Simulation summary

Calculations on K2LiAlBi2 (Ibam) with r²SCAN+rVV10 yield a dE_g/dP of 142 meV/GPa, a theoretical hydrostatic deformation potential of the gap (dE_g/dlnV) of -3.11 eV, a theoretical aV (lowest direct gap) of -3.27 eV and a bulk modulus (K) of 21.8 GPa.
With r²SCAN+rVV10, we obtain for C14H28Co3N6O20P4 (P-1) a dE_g/dP of -0.5 meV/GPa, a theoretical hydrostatic deformation potential of the gap (dE_g/dlnV) of 0.01 eV, a theoretical aV (lowest direct gap) of 0.03 eV, a volume scaling exponent of the magnetic moment of -0.01 and a bulk modulus (K) of 21.7 GPa.
With r²SCAN+rVV10, we obtain for C6H6CdN10O2S (P-1) a dE_g/dP of 42.5 meV/GPa, a theoretical hydrostatic deformation potential of the gap (dE_g/dlnV) of -0.65 eV, a theoretical aV (lowest direct gap) of -0.55 eV and a bulk modulus (K) of 15.4 GPa.
With r2SCAN, we obtain for BaCa2MoN4 (Pbca) a dE_g/dP of 22.4 meV/GPa, a theoretical hydrostatic deformation potential of the gap (dE_g/dlnV) of -1.64 eV, a theoretical aV (lowest direct gap) of -2.06 eV and a bulk modulus (K) of 73.4 GPa.
With r2SCAN, we obtain for BiMgO3 (R3) a dE_g/dP of 11.6 meV/GPa, a theoretical hydrostatic deformation potential of the gap (dE_g/dlnV) of -1.41 eV, a theoretical aV (lowest direct gap) of -3.43 eV and a bulk modulus (K) of 122 GPa.
With r2SCAN, we obtain for ZnReF6 (R-3) a dE_g/dP of -16.5 meV/GPa, a theoretical hydrostatic deformation potential of the gap (dE_g/dlnV) of 0.42 eV, a theoretical aV (lowest direct gap) of 0.04 eV, a volume scaling exponent of the magnetic moment of 0.02 and a bulk modulus (K) of 25.4 GPa.
With r²SCAN+rVV10, we obtain for CaRe2O8 (P-3m1) a dE_g/dP of -61.9 meV/GPa, a theoretical hydrostatic deformation potential of the gap (dE_g/dlnV) of 1.27 eV, a theoretical aV (lowest direct gap) of 1.92 eV and a bulk modulus (K) of 20.5 GPa.
With r2SCAN, we obtain for Zn2MnPd2O8 (C2/m) a dE_g/dP of 15.3 meV/GPa, a theoretical hydrostatic deformation potential of the gap (dE_g/dlnV) of -2.27 eV, a theoretical aV (lowest direct gap) of -2.08 eV, a volume scaling exponent of the magnetic moment of 0.24 and a bulk modulus (K) of 148 GPa.
In the lab, FeOCl (Pmmn) shows a bulk modulus of 45 GPa (FeOCl type, 6 K, XRD equation of state). With r²SCAN+U+rVV10, we obtain for FeOCl (Pmmn) a dE_g/dP of -20.2 meV/GPa, a theoretical hydrostatic deformation potential of the gap (dE_g/dlnV) of 0.62 eV, a theoretical aV (lowest direct gap) of 0.63 eV, a volume scaling exponent of the magnetic moment of 0.03 and a bulk modulus (K) of 30.7 GPa.
Calculations on CsHS2O7 (P-1) with r2SCAN yield a dE_g/dP of 119 meV/GPa, a theoretical hydrostatic deformation potential of the gap (dE_g/dlnV) of -1.37 eV, a theoretical aV (lowest direct gap) of -1.37 eV and a bulk modulus (K) of 11.5 GPa.
With r²SCAN+U, we obtain for Co2Nb2O7 (C2/m) a dE_g/dP of -24.6 meV/GPa, a theoretical hydrostatic deformation potential of the gap (dE_g/dlnV) of 2.20 eV, a theoretical aV (lowest direct gap) of 1.82 eV, a volume scaling exponent of the magnetic moment of 0.04 and a bulk modulus (K) of 89.2 GPa.
With r2SCAN, we obtain for SrGaAsO (P63mc) a dE_g/dP of 84.4 meV/GPa, a theoretical hydrostatic deformation potential of the gap (dE_g/dlnV) of -5.40 eV, a theoretical aV (lowest direct gap) of -5.40 eV and a bulk modulus (K) of 64.0 GPa.
With r²SCAN+rVV10, we obtain for Ba3SnP4 (Pnma) a dE_g/dP of 16.5 meV/GPa, a theoretical hydrostatic deformation potential of the gap (dE_g/dlnV) of -0.64 eV, a theoretical aV (lowest direct gap) of -0.81 eV and a bulk modulus (K) of 38.8 GPa.
With r²SCAN+rVV10, we obtain for C4H4CuIN2S (P-1) a dE_g/dP of -3.4 meV/GPa, a theoretical hydrostatic deformation potential of the gap (dE_g/dlnV) of 0.05 eV, a theoretical aV (lowest direct gap) of -0.03 eV and a bulk modulus (K) of 15.5 GPa.
Calculations on Sm(NH2SO3)3·2H2O (P-1) with r²SCAN+rVV10 (remark: 4f levels left out) yield a dE_g/dP of 107 meV/GPa, a theoretical hydrostatic deformation potential of the gap (dE_g/dlnV) of -3.01 eV, a theoretical aV (lowest direct gap) of -2.75 eV and a bulk modulus (K) of 28.2 GPa.
Calculations on SbF5 (C2/c) with r²SCAN+rVV10 yield a dE_g/dP of -23.8 meV/GPa, a theoretical hydrostatic deformation potential of the gap (dE_g/dlnV) of 0.45 eV, a theoretical aV (lowest direct gap) of 0.68 eV and a bulk modulus (K) of 19.0 GPa.
With r2SCAN, we obtain for half-Heusler HoNiBi (remark: 4f levels left out) a dE_g/dP of 3.8 meV/GPa, a theoretical hydrostatic deformation potential of the gap (dE_g/dlnV) of -0.35 eV, a theoretical aV (lowest direct gap) of -8.54 eV and a bulk modulus (K) of 91.2 GPa.
With r²SCAN+U, we obtain for RbFe(HPO3)2 (P63mc) a dE_g/dP of 35.0 meV/GPa, a theoretical hydrostatic deformation potential of the gap (dE_g/dlnV) of -1.30 eV, a theoretical aV (lowest direct gap) of -1.30 eV, a volume scaling exponent of the magnetic moment of 0.00 and a bulk modulus (K) of 37.3 GPa.
Calculations on C5H3NOS (P21/c) with r²SCAN+rVV10 yield a dE_g/dP of -107 meV/GPa, a theoretical hydrostatic deformation potential of the gap (dE_g/dlnV) of 1.18 eV, a theoretical aV (lowest direct gap) of 1.48 eV and a bulk modulus (K) of 11.0 GPa.
With r²SCAN+U, we obtain for La2MgMnO6 (C2/m) a dE_g/dP of 30.9 meV/GPa, a theoretical hydrostatic deformation potential of the gap (dE_g/dlnV) of -5.12 eV, a theoretical aV (lowest direct gap) of -5.45 eV, a volume scaling exponent of the magnetic moment of 0.39 and a bulk modulus (K) of 166 GPa.
Calculations on CrPO4 (Imma) with r²SCAN+U yield a dE_g/dP of 40.6 meV/GPa, a theoretical hydrostatic deformation potential of the gap (dE_g/dlnV) of -4.89 eV, a theoretical aV (lowest direct gap) of -4.95 eV, a volume scaling exponent of the magnetic moment of 0.12 and a bulk modulus (K) of 120 GPa.
With r²SCAN+rVV10, we obtain for Ca4Sb2S (I-42d) a dE_g/dP of -2.5 meV/GPa, a theoretical hydrostatic deformation potential of the gap (dE_g/dlnV) of 0.10 eV, a theoretical aV (lowest direct gap) of 0.10 eV and a bulk modulus (K) of 41.1 GPa.
With r2SCAN, we obtain for BaIn2Si3O10 (P21/m) a dE_g/dP of 59.6 meV/GPa, a theoretical hydrostatic deformation potential of the gap (dE_g/dlnV) of -7.08 eV, a theoretical aV (lowest direct gap) of -7.01 eV and a bulk modulus (K) of 119 GPa.
With r²SCAN+rVV10, we obtain for RbAuI6 (P-1) a dE_g/dP of -152 meV/GPa, a theoretical hydrostatic deformation potential of the gap (dE_g/dlnV) of 1.45 eV, a theoretical aV (lowest direct gap) of 1.08 eV and a bulk modulus (K) of 9.5 GPa.
With r2SCAN, we obtain for Cu2In2Se3S (C2) a dE_g/dP of 37.9 meV/GPa, a theoretical hydrostatic deformation potential of the gap (dE_g/dlnV) of -2.43 eV, a theoretical aV (lowest direct gap) of -2.43 eV and a bulk modulus (K) of 64.1 GPa.
Calculations on Mn(H2SO4)2(HSO4)2 (P21/c) with r²SCAN+U+rVV10 yield a dE_g/dP of 5.9 meV/GPa, a theoretical hydrostatic deformation potential of the gap (dE_g/dlnV) of -0.11 eV, a theoretical aV (lowest direct gap) of -0.14 eV, a volume scaling exponent of the magnetic moment of 0.00 and a bulk modulus (K) of 19.3 GPa.
With r2SCAN, we obtain for La3BiO7 (Cmcm) a dE_g/dP of 28.4 meV/GPa, a theoretical hydrostatic deformation potential of the gap (dE_g/dlnV) of -3.30 eV, a theoretical aV (lowest direct gap) of -3.52 eV and a bulk modulus (K) of 116 GPa.
Calculations on Ba3TiMo2O9 (C2) with r²SCAN+U yield a dE_g/dP of -10.3 meV/GPa, a theoretical hydrostatic deformation potential of the gap (dE_g/dlnV) of 1.75 eV, a theoretical aV (lowest direct gap) of 1.45 eV, a volume scaling exponent of the magnetic moment of 0.45 and a bulk modulus (K) of 169 GPa.
With r²SCAN+rVV10, we obtain for C2H9GaN2 (Cc) a dE_g/dP of -30.2 meV/GPa, a theoretical hydrostatic deformation potential of the gap (dE_g/dlnV) of 0.26 eV, a theoretical aV (lowest direct gap) of 0.20 eV and a bulk modulus (K) of 8.7 GPa.
With r²SCAN+rVV10, we obtain for C10H12N2O6SZn (C2/c) a dE_g/dP of -19.8 meV/GPa, a theoretical hydrostatic deformation potential of the gap (dE_g/dlnV) of 0.41 eV, a theoretical aV (lowest direct gap) of 0.41 eV and a bulk modulus (K) of 20.6 GPa.
With r2SCAN, we obtain for LiMgAsO4 (Pnma) a dE_g/dP of 30.6 meV/GPa, a theoretical hydrostatic deformation potential of the gap (dE_g/dlnV) of -2.69 eV, a theoretical aV (lowest direct gap) of -2.69 eV and a bulk modulus (K) of 87.8 GPa.
Calculations on C7H4O2SZn (C2/c) with r²SCAN+rVV10 yield a dE_g/dP of -170 meV/GPa, a theoretical hydrostatic deformation potential of the gap (dE_g/dlnV) of 1.78 eV, a theoretical aV (lowest direct gap) of 1.80 eV and a bulk modulus (K) of 10.5 GPa.